DFT results

| Crystal | Symmetry | Case | observed | Theory | Remark | Result |
|---|---|---|---|---|---|---|
| Y2ScInN4 | Cmmm | - | - | RS-DDH | - | computed maximum gap around the Fermi energy 1.616 eV; computed electronic gap between occupied and empty levels 1.616 eV |
| Al5As3GaP3 | Pmm2 | neutral vacancy on the phosphorus sublattice (site 3 of 3), supercell size: 24 atoms | - | TASK | - | computed maximum gap around the Fermi energy 1.180 eV; computed electronic gap between occupied and empty levels 0.000 eV |
| K2O5S2 | P2_1/m | neutral vacancy on the sulfur sublattice (next to 2 O), supercell size: 36 atoms | - | DFT-PBEsol | - | computed maximum gap around the Fermi energy 2.672 eV; computed electronic gap between occupied and empty levels 2.672 eV |
| barium zinc chloride (BaZnCl4) | Pbcn | - | - | DFT-HSE06 | - | computed maximum gap around the Fermi energy 6.216 eV; computed electronic gap between occupied and empty levels 6.216 eV |
| zinc aluminum selenide (Zn3Al2Se6) | R3 | substitutional sulfur impurity at the selenium site (site 1 of 4), 1 in every 24 substituted | - | DFT-HSE06 | - | computed maximum gap around the Fermi energy 2.846 eV; computed electronic gap between occupied and empty levels 2.846 eV |
| indium manganese zinc fluoride (In2MnZnF6) | Fm-3m | substitutional aluminum impurity at the zinc site, 1 in every 4 substituted | - | BEEF-vdW | doubtful: the moment doesn't fit the electron count, so bands are partly filled on this k-mesh | computed maximum gap around the Fermi energy 1.939 eV; computed electronic gap between occupied and empty levels 0.000 eV |
| gallium aluminum antimonide (GaAlSb2) | C222 | - | - | r2SCAN+D3(BJ) | - | computed maximum gap around the Fermi energy 0.998 eV; computed electronic gap between occupied and empty levels 0.998 eV |
| Ga2SSe2 | Imm2 | - | - | r2SCAN+D3(BJ)-ATM | - | computed maximum gap around the Fermi energy 1.775 eV; computed electronic gap between occupied and empty levels 1.775 eV |
| scandium gallium aluminum nitride (Sc3Ga3Al2N8) | Cmm2 | substitutional zinc impurity at the aluminum site (site 2 of 2), 1 in every 4 substituted | - | DFT-PBEsol | - | computed maximum gap around the Fermi energy 2.324 eV; computed electronic gap between occupied and empty levels 0.000 eV |
| 3R-CuO2Sc | - | substitutional silver impurity at the scandium site, 14.3% Ag substitution | undoped CuO2Sc (3-layer polytype, R-3m): optical gap 3.88 eV (powder, UV-vis absorption spectra) | DFT-r2SCAN | - | computed maximum gap around the Fermi energy 2.404 eV; computed electronic gap between occupied and empty levels 0.158 eV |
| mercury zinc telluride (HgZnTe2) | P1 | substitutional cadmium impurity at the zinc site (site 1 of 3), 1 in every 6 substituted | - | DFT-r2SCAN | - | computed maximum gap around the Fermi energy 0.412 eV; computed electronic gap between occupied and empty levels 0.412 eV |
| Ga4P3Sb | I-42m | - | - | PBEsol+D3(BJ) | - | computed maximum gap around the Fermi energy 0.879 eV; computed electronic gap between occupied and empty levels 0.879 eV |
| ilmenite-type GeMgO3 | - | substitutional cobalt impurity at the magnesium site, 12.5% Co substitution | undoped GeMgO3 (Pbca): optical gap 5.68 eV (polycrystal, 295 K, diffuse reflectance) | DFT-r2SCAN | - | computed maximum gap around the Fermi energy 1.923 eV; computed electronic gap between occupied and empty levels 1.923 eV |
| K2TiO3 | Cmcm | Hf substituting for Ti, 1 in 6 | - | DFT-PBEsol | - | computed maximum gap around the Fermi energy 3.535 eV; computed electronic gap between occupied and empty levels 3.535 eV |
| ScIn6GaN8 | C2/m | neutral Sc-on-In antisite (site 3 of 3), 32-atom cell | - | DFT-HSE06 | - | computed maximum gap around the Fermi energy 1.455 eV; computed electronic gap between occupied and empty levels 1.455 eV |
| chalcopyrite CuGaSe2 | - | - | band gap 1.68 eV (chalcopyrite, 300 K) | HISS | - | computed maximum gap around the Fermi energy 1.962 eV; computed electronic gap between occupied and empty levels 1.962 eV |
| GaAlCl4 | P21/c | S substituting for Cl (site 2 of 4), 1 in 16 | - | DFT-HSE06 | - | computed maximum gap around the Fermi energy 2.553 eV; computed electronic gap between occupied and empty levels 1.538 eV; total spin magnetic moment of the cell 1 μ_B |
| BaSe3Si | C2/m | substitutional arsenic impurity at the selenium site (3-fold site), 8.33% As substitution | - | DFT-PBEsol | - | computed maximum gap around the Fermi energy 1.231 eV; computed electronic gap between occupied and empty levels 0.287 eV |
| indium sulfide (In2S3) | Pbam | substitutional selenium impurity at the sulfur site (site 2 of 3), 1 in every 24 substituted | undoped In2S3 (β, I41/amd): band gap 2.0 eV (direct) | HSE06+D3(BJ) | - | computed maximum gap around the Fermi energy 2.099 eV; computed electronic gap between occupied and empty levels 2.099 eV |
| wolframite-type GaO4Ta | - | - | band gap 4.61 eV (powder, diffuse reflectance) | B3PW91 | - | computed maximum gap around the Fermi energy 5.406 eV; computed electronic gap between occupied and empty levels 5.406 eV |
| SrCaHf2O6 | Imm2 | - | - | DD-r2SCANH | - | computed maximum gap around the Fermi energy 6.817 eV; computed electronic gap between occupied and empty levels 6.817 eV |
| yttrium silver zirconium sulfide (YAgZrS4) | Imma | - | - | DD-PBE0 | - | computed maximum gap around the Fermi energy 1.423 eV; computed electronic gap between occupied and empty levels 1.423 eV |
| AlClS | - | neutral vacancy on the sulfur sublattice in a sheet, supercell size: 36 atoms | - | DFT-HSE06 | - | computed maximum gap around the Fermi energy 3.346 eV; computed electronic gap between occupied and empty levels 3.346 eV |
| B2MnO6Ti | R-3 | substitutional aluminum impurity at the boron site, 25% Al substitution | - | DFT (LDA) | - | computed maximum gap around the Fermi energy 1.184 eV; computed electronic gap between occupied and empty levels 1.184 eV |